orthorhombic TiV2O5 (Cmcm), (001) facet, 14.6 Å thin film by PET-OMat-S (machine-learned potential) => surface energy per unit area 1.12 J/m^2
tetragonal WSi (P4/nmm), point defect As_Si, site fraction 1/16 by vdW-DF-C09 (remark: doubtful: it includes the strain energy of another functional's geometry) => substitutional energy 0.97 eV
Ti3InN (C2/m), (100) surface, 4.4 Å film by DFT-PBEsol => WF 3.90 eV
ZrNbN2 (P63mc) by PET-OMAD-S (machine-learned potential) => formation enthalpy -1.49 eV atom⁻¹
Ba4Ag3Cu (Pmm2), neutral Ba vacancy (next to 5 Ag and 2 Cu), 32-atom cell, from the pure elements by vdW-DF2 (remark: doubtful: it includes the strain energy of another functional's geometry) => formation enthalpy 1.13 eV
rhombohedral Al3In4P7 (R3m), point defect V_In⁰ (site 4 of 4), 42-atom supercell, referenced to the pure elements by DFT-PBEsol (remark: doubtful) => formation enthalpy 3.91 eV
tetragonal Al8Fe4Lu (I4/mmm) by DFT-r2SCAN => N(E) within ~0.4 eV of E_F 0.456 states/eV per atom, spin polarization around the Fermi energy -38.99 %, maximum atom-resolved spin moment 1.867 μ_B; vs experiment: ordered moment 1.3 μB (for Fe)
trigonal TaHf3Se8 (P-3m1), point defect Ta_Hf⁰ (site 1 of 2), 36-atom supercell, referenced to the pure elements by DFT (LDA) (remark: doubtful: it includes the strain energy of another functional's geometry) => formation enthalpy 1.98 eV